K2SnO3 (Pnma): calculated and measured properties

Volume
- measured: 17.66 Å³/atom (diffraction)
- calculated, HSE06 hybrid DFT: 17.64 Å³/atom
- calculated, SevenNet-0+D3(BJ) (machine-learned potential): 17.67 Å³/atom
- calculated, r²SCAN+rVV10: 17.13 Å³/atom
- calculated, GGA-PBEsol: 17.3 Å³/atom
- calculated, r2SCAN meta-GGA: 17.45 Å³/atom
- calculated, DFT-LDA: 16.52 Å³/atom
- calculated, MACE-MPA-0 (machine-learned potential): 18.55 Å³/atom

Density
- measured: 3.83 g/cm³ (X-ray density, X-ray diffraction)
- calculated, r2SCAN meta-GGA: 3.88 g/cm³
- calculated, GGA-PBEsol: 3.896 g/cm³
- calculated, r²SCAN+rVV10: 3.96 g/cm³
- calculated, HSE06 hybrid DFT: 3.84 g/cm³